Computed values

According to PBEsol, LiNbO3-type LiTaO3 has a second-order elastic constant C44 of 97.43 GPa, a Voigt-Reuss-Hill Poisson ratio ν_VRH of 0.218, an isotropic aggregate VP of 5.836 km/s, a polycrystalline transverse sound velocity of 3.504 km/s and an elastic Debye temperature θD of 526.5 K. When LiTaO3 (R3c) is measured, the C44 is 95.2 GPa (at constant electric field, at about 296 K, from ultrasonic velocities, on a single crystal), the Poisson's ratio is 0.207 (trigonal, 298 K, Hill average of measured adiabatic single-crystal elastic constants), the longitudinal speed of sound is 6.19 km/s, the transverse speed of sound is 3.514 km/s (trigonal, 298 K, Hill average of measured adiabatic single-crystal elastic constants) and the Debye temperature is 452 K (diffraction, tantalum-rich crystal, X-ray Debye-Waller factor). According to PET-OMAD-S (machine-learned potential), 2H delafossite CuInO2 has a second-order elastic constant C44 of 11.60 GPa, a Voigt-Reuss-Hill Poisson ratio ν_VRH of 0.390, an isotropic aggregate VP of 5.219 km/s, a polycrystalline transverse sound velocity of 2.219 km/s and an elastic Debye temperature θD of 312.4 K. At the PET-OMat-S (machine-learned potential) level, PdAgSn2 [P-3m1] shows a second-order elastic constant C44 of 28.72 GPa, a Voigt-Reuss-Hill Poisson ratio ν_VRH of 0.404, an isotropic aggregate VP of 3.141 km/s, a polycrystalline transverse sound velocity of 1.261 km/s and an elastic Debye temperature θD of 150.4 K. At the SevenNet-0 (machine-learned potential) level, NbAlC [P4/nmm] (remark: doubtful: the cell is unstable against strain in DFT) shows a second-order elastic constant C44 of 37.41 GPa, a Voigt-Reuss-Hill Poisson ratio ν_VRH of 0.338, an isotropic aggregate VP of 6.443 km/s, a polycrystalline transverse sound velocity of 3.186 km/s and an elastic Debye temperature θD of 453.9 K. According to PBEsol, B2 RuGa [Pm-3m] has a second-order elastic constant C44 of 124.5 GPa, a direction-averaged Drude plasma frequency of 7.533 eV, a direction-averaged ρλ of 5.704 10⁻¹⁶ Ω m², a Voigt-Reuss-Hill Poisson ratio ν_VRH of 0.302, an isotropic aggregate VP of 5.861 km/s and a polycrystalline transverse sound velocity of 3.119 km/s. At the GFN1-xTB (tight binding) level, Al2PAs [R-3m] shows a second-order elastic constant C44 of 54.28 GPa, a Voigt-Reuss-Hill Poisson ratio ν_VRH of 0.309, an isotropic aggregate VP of 5.935 km/s, a polycrystalline transverse sound velocity of 3.118 km/s and an elastic Debye temperature θD of 405.3 K. According to PET-OMAD-S (machine-learned potential), In2BP3 [I-4m2] has a second-order elastic constant C44 of 40.96 GPa, a Voigt-Reuss-Hill Poisson ratio ν_VRH of 0.309, a Vickers hardness predicted by an empirical model of 5.628 GPa, an isotropic aggregate VP of 5.410 km/s, a polycrystalline transverse sound velocity of 2.844 km/s and an elastic Debye temperature θD of 348.7 K. At the PET-OMat-S (machine-learned potential) level, NbAlC2 [P3m1] shows a second-order elastic constant C44 of 105.1 GPa, a Voigt-Reuss-Hill Poisson ratio ν_VRH of 0.303, an isotropic aggregate VP of 8.095 km/s, a polycrystalline transverse sound velocity of 4.301 km/s and an elastic Debye temperature θD of 616.5 K. At the PBEsol level, B2 ScRu [Pm-3m] shows a second-order elastic constant C44 of 47.70 GPa, a Voigt-Reuss-Hill Poisson ratio ν_VRH of 0.338, an isotropic aggregate VP of 5.528 km/s, a polycrystalline transverse sound velocity of 2.735 km/s and an elastic Debye temperature θD of 363.4 K. At the PET-OMAD-S (machine-learned potential) level, CdAlInSe4 [I-4] shows a second-order elastic constant C44 of 24.21 GPa, a frequency of the highest optical mode at Γ in the computed cell of 361.1 cm^-1, a ΔH_mix relative to CdAl2Se4 (I-4) and CdIn2Se4 (I-4) of -0.828 meV atom⁻¹, a Voigt-Reuss-Hill Poisson ratio ν_VRH of 0.269, an isotropic aggregate VP of 3.296 km/s and a polycrystalline transverse sound velocity of 1.854 km/s. At the PET-MAD-S 1.6 (machine-learned potential) level, SnSi5 [I-4m2] shows a second-order elastic constant C44 of 56.88 GPa, a Voigt-Reuss-Hill Poisson ratio ν_VRH of 0.253, a Vickers hardness predicted by an empirical model of 6.869 GPa, an isotropic aggregate VP of 6.545 km/s, a polycrystalline transverse sound velocity of 3.763 km/s and an elastic Debye temperature θD of 441.9 K. At the PBEsol level, In3P2As [P3m1] shows a second-order elastic constant C44 of 26.46 GPa, a Voigt-Reuss-Hill Poisson ratio ν_VRH of 0.292, a Vickers hardness predicted by an empirical model of 4.585 GPa, an isotropic aggregate VP of 4.518 km/s, a polycrystalline transverse sound velocity of 2.449 km/s and an elastic Debye temperature θD of 273.5 K. At the PBEsol level, antifluorite Li2Se [Fm-3m] (at a pressure of 1.5 GPa) shows a second-order elastic constant C44 of 30.86 GPa, a Voigt-Reuss-Hill Poisson ratio ν_VRH of 0.218, an isotropic aggregate VP of 5.093 km/s, a polycrystalline transverse sound velocity of 3.056 km/s and an elastic Debye temperature θD of 393.1 K. At the PET-OMAD-S (machine-learned potential) level, alpha-cristobalite GeO2 [P41212] shows a second-order elastic constant C44 of 43.71 GPa, a Voigt-Reuss-Hill Poisson ratio ν_VRH of 0.075, an isotropic aggregate VP of 3.575 km/s, a polycrystalline transverse sound velocity of 2.422 km/s and an elastic Debye temperature θD of 320.3 K. In the lab, GeO2 (amorphous) shows a Poisson's ratio of 0.192, a transverse speed of sound of 2.21 km/s (290 K) and a Debye temperature of 309 K (low-temperature limit). In the lab, GeO2 (rutile, P42/mnm) shows a longitudinal speed of sound of 8.56 km/s (293 K, Hill average of single-crystal elastic constants, ultrasonic pulse). According to PET-OMAD-S (machine-learned potential), tetragonal PtS has a second-order elastic constant C44 of 26.46 GPa, a Voigt-Reuss-Hill Poisson ratio ν_VRH of 0.399, an isotropic aggregate VP of 4.111 km/s, a polycrystalline transverse sound velocity of 1.684 km/s and an elastic Debye temperature θD of 215.4 K. At the PET-OMat-S (machine-learned potential) level, IrRhPt2 [P3m1] shows a second-order elastic constant C44 of 50.61 GPa, a Voigt-Reuss-Hill Poisson ratio ν_VRH of 0.359, an isotropic aggregate VP of 4.372 km/s, a polycrystalline transverse sound velocity of 2.050 km/s and an elastic Debye temperature θD of 278.8 K. At the PET-MAD-S 1.6 (machine-learned potential) level, Pb2SnSe2Te [I4/mmm] shows a second-order elastic constant C44 of 1.95 GPa, a Voigt-Reuss-Hill Poisson ratio ν_VRH of 0.361, an isotropic aggregate VP of 2.880 km/s, a polycrystalline transverse sound velocity of 1.343 km/s and an elastic Debye temperature θD of 143.9 K. According to PET-OMAD-S (machine-learned potential), AlScIn2N4 [R-3m] has a second-order elastic constant C44 of 95.00 GPa, a Voigt-Reuss-Hill Poisson ratio ν_VRH of 0.270, an isotropic aggregate VP of 7.184 km/s, a polycrystalline transverse sound velocity of 4.033 km/s and an elastic Debye temperature θD of 598.4 K. According to PET-OMAD-S (machine-learned potential), HgZnS2 [R3m] has a second-order elastic constant C44 of 21.11 GPa, a Voigt-Reuss-Hill Poisson ratio ν_VRH of 0.345, an isotropic aggregate VP of 3.926 km/s, a polycrystalline transverse sound velocity of 1.911 km/s and an elastic Debye temperature θD of 227.8 K. According to SevenNet-0 (machine-learned potential), AlGa2N2P [I-4m2] has a second-order elastic constant C44 of 54.63 GPa, a Voigt-Reuss-Hill Poisson ratio ν_VRH of 0.322, a Vickers hardness predicted by an empirical model of 6.619 GPa, an isotropic aggregate VP of 6.168 km/s, a polycrystalline transverse sound velocity of 3.157 km/s and an elastic Debye temperature θD of 435.0 K. At the PET-OMAD-S (machine-learned potential) level, Y2ScInN4 [P4mm] shows a second-order elastic constant C44 of 106.6 GPa, a Voigt-Reuss-Hill Poisson ratio ν_VRH of 0.235, an isotropic aggregate VP of 7.111 km/s, a polycrystalline transverse sound velocity of 4.183 km/s and an elastic Debye temperature θD of 584.8 K. At the PET-OMAD-S (machine-learned potential) level, BV2 [P-3m1] shows a second-order elastic constant C44 of 50.35 GPa, a Voigt-Reuss-Hill Poisson ratio ν_VRH of 0.368, an isotropic aggregate VP of 6.862 km/s, a polycrystalline transverse sound velocity of 3.138 km/s and an elastic Debye temperature θD of 472.2 K. At the EAM (force field) level, CuAl [P63/mmc] (remark: doubtful: it relaxed to a cell whose proportions differ from the given one's by over 8%) shows a second-order elastic constant C44 of 14.78 GPa, a Voigt-Reuss-Hill Poisson ratio ν_VRH of 0.383, an isotropic aggregate VP of 4.494 km/s, a polycrystalline transverse sound velocity of 1.955 km/s and an elastic Debye temperature θD of 270.4 K. According to PET-MAD-S 1.6 (machine-learned potential), ScAlGaN3 [P3m1] has a second-order elastic constant C44 of 125.3 GPa, a Voigt-Reuss-Hill Poisson ratio ν_VRH of 0.239, an isotropic aggregate VP of 9.078 km/s, a polycrystalline transverse sound velocity of 5.316 km/s and an elastic Debye temperature θD of 824.9 K. At the PET-OMAD-S (machine-learned potential) level, zircon-type HfSiO4 (at a pressure of 12 GPa) shows a second-order elastic constant C44 of 117.0 GPa, a Voigt-Reuss-Hill Poisson ratio ν_VRH of 0.319, an isotropic aggregate VP of 7.706 km/s, a polycrystalline transverse sound velocity of 3.974 km/s and an elastic Debye temperature θD of 610.8 K. At the PET-MAD-S 1.6 (machine-learned potential) level, AuCu2In [P-3m1] shows a second-order elastic constant C44 of 55.17 GPa, a Voigt-Reuss-Hill Poisson ratio ν_VRH of 0.389, an isotropic aggregate VP of 3.485 km/s, a polycrystalline transverse sound velocity of 1.483 km/s and an elastic Debye temperature θD of 197.5 K. At the PET-MAD-S 1.6 (machine-learned potential) level, InAl2P2As [P3m1] shows a second-order elastic constant C44 of 32.88 GPa, a Voigt-Reuss-Hill Poisson ratio ν_VRH of 0.276, a Vickers hardness predicted by an empirical model of 5.555 GPa, an isotropic aggregate VP of 5.687 km/s, a polycrystalline transverse sound velocity of 3.161 km/s and an elastic Debye temperature θD of 368.7 K. At the SevenNet-0 (machine-learned potential) level, HfWVC2 [R3m] shows a second-order elastic constant C44 of 82.01 GPa, a Voigt-Reuss-Hill Poisson ratio ν_VRH of 0.361, an isotropic aggregate VP of 5.635 km/s, a polycrystalline transverse sound velocity of 2.628 km/s and an elastic Debye temperature θD of 382.3 K. At the MACE-MPA-0 (machine-learned potential) level, Ti2InB [P63/mmc] shows a second-order elastic constant C44 of 61.46 GPa, a Voigt-Reuss-Hill Poisson ratio ν_VRH of 0.307, an isotropic aggregate VP of 5.898 km/s, a polycrystalline transverse sound velocity of 3.113 km/s and an elastic Debye temperature θD of 411.5 K. At the PBEsol level, WV2Ru [Fm-3m] shows a second-order elastic constant C44 of 104.2 GPa, a Voigt-Reuss-Hill Poisson ratio ν_VRH of 0.301, an isotropic aggregate VP of 6.121 km/s, a polycrystalline transverse sound velocity of 3.268 km/s and an elastic Debye temperature θD of 455.0 K. According to PET-OMAD-S (machine-learned potential), Cd2SSe [P3m1] has a second-order elastic constant C44 of 13.51 GPa, a Voigt-Reuss-Hill Poisson ratio ν_VRH of 0.372, an isotropic aggregate VP of 3.777 km/s, a polycrystalline transverse sound velocity of 1.705 km/s and an elastic Debye temperature θD of 192.3 K. According to PET-OMAD-S (machine-learned potential), sudburyite (PdSb) has a second-order elastic constant C44 of 41.28 GPa, a Voigt-Reuss-Hill Poisson ratio ν_VRH of 0.381, an isotropic aggregate VP of 4.003 km/s, a polycrystalline transverse sound velocity of 1.754 km/s and an elastic Debye temperature θD of 216.5 K.